Within PBE, Li2MnTa3O8 [R3m] (+2% uniaxial strain along [0001]) is found to have a DOS near EF (about ±0.4 eV) of 0.287 states/eV per atom, a spin polarization near the Fermi level of 5.29 %, a largest single-site spin moment (m_max) of 4.435 μB, an E_strain of 1.691 meV atom⁻¹ and a uniaxial stress σ (positive in tension) of 2.284 GPa.
Zr2Ti3N5 [R-3m] (-2% uniaxial strain along [1-100]) was studied in PBE, where its length of lattice vector a equals 3.070 Å, its c-axis length equals 38.23 Å, its density equals 6.251 g/cc, its avg. NN distance rNN equals 2.155 Å, its minimum first-shell coordination distance d_min of Zr equals 2.249 Å and its longest center-to-vertex distance in the Zr coordination polyhedron equals 2.264 Å.
half-Heusler NiYSb was studied in r2SCAN, where its bulk modulus B0 equals 98 GPa.
Al2O3 (alumina) [R3m] (ε_biax = +1.5% in the (0001) plane) was studied in r2SCAN, where its volume equals 9 Å3/atom. Experiment gives unstrained Al2O3 (R-3c) a volume of 8.53 Å³/atom (diffraction).
In2Ba3O5F2 [I4/mmm] was studied in LAK, where its volume equals 17 Å3/atom.
NiAg [Pm-3m] was studied in revPBE (remark: doubtful: it includes the strain energy of another functional's geometry), where its energy per atom referenced to the Cmmm structure equals -9.22 meV atom⁻¹.
Within PBE, AlTaZrC [P-3m1] is found to have a DOS near EF (about ±0.4 eV) of 0.363 states/eV per atom.
ordered HfS0.4Se1.6 [P-3m1] (ordered, space group P-3m1, 10% unlike pairs) was studied in PBE+D3(BJ), where its volume equals 24 Å3/atom.
WGeSi [Cmcm] (-0.8% strain applied along the [100] axis) was studied in PBE, where its DOS near EF (about ±0.2 eV) equals 0.147 states/eV per atom.
Within PBEsol, Ti2NbVSi4 [Pmmm] (+3% biaxial strain in the (001) plane) is found to have a DOS near EF (about ±0.2 eV) of 0.594 states/eV per atom, an E_strain of 13.11 meV atom⁻¹ and an average in-plane stress (tensile positive) of 4.907 GPa.
Ge13Si [R3m] (ε_biax = +3% in the (10-10) plane) was studied in PBEsol0, where its theoretical VBM–CBM gap equals 0.7 eV.
alpha-SnBaP2O8 (+2.4% strain applied along the [001] axis) was studied in PBEsol (remark: doubtful), where its harmonic average of the effective mass of holes over crystal directions equals 2.225 m₀.
Within PBE, ordered Ta0.5Nb0.5Mo [P2/m] (remark: doubtful: it includes the strain energy of another functional's geometry) is found to have a heat of formation of -0.1 eV atom⁻¹.
Within PBEsol, SnMnNSb [P3m1] is found to have a Fermi-surface average of vF of 3.509 10⁵ m/s and a largest single-site spin moment (m_max) of 3.011 μB.
Within PET-OMAD-S (machine-learned potential), Al7P4As3 [R3m] (ordered, space group R3m, 43% unlike pairs) is found to have a volume of 21 Å3/atom.
Within GFN1-xTB (tight binding), wurtzite Si0.5Ge0.5 (ε_biax = +2% in the (0001) plane) is found to have a lowest zone-centre optic mode frequency (negative when imaginary) of 63.82 cm-1.
Al2NP [P-6m2] (under an applied pressure of 2 GPa) was studied in PBE+D3(BJ), where its volume equals 16 Å3/atom.
Nb3W2Mo [P3m1] was studied in WC, where its theoretical VBM–CBM gap equals 0.0 eV.
β-gallium oxide [C2/m] was studied in PBEsol, where its theoretical direct band gap equals 2.042 eV. As measured, it has a smallest direct gap of 4.9 eV (β, ARPES).
WLuAs3 [R-3c] (under an applied pressure of 4 GPa) was studied in PBEsol, where its volume equals 20 Å3/atom.
Within PBE, In4CoRhHo [Pnma] is found to have a volume of 21 Å3/atom.
TaHfCN [R3m] (at the lattice parameters of HfZrCN) was studied in LDA, where its DOS near EF (about ±0.2 eV) equals 0.313 states/eV per atom and its Fermi-surface average of vF equals 7.327 10⁵ m/s.
An atomically thin sheet of SnTiS4 was studied in PBE, where its ionization potential equals 6.4 eV.
ordered Sn0.25Si0.25Ge0.5 [P3m1] (ordered, space group P3m1, 75% unlike pairs) was studied in PBEsol, where its DOS near EF (about ±0.4 eV) equals 0.119 states/eV per atom and its relative energy E_rel (reference: P31m ordering) equals 15.29 meV atom⁻¹.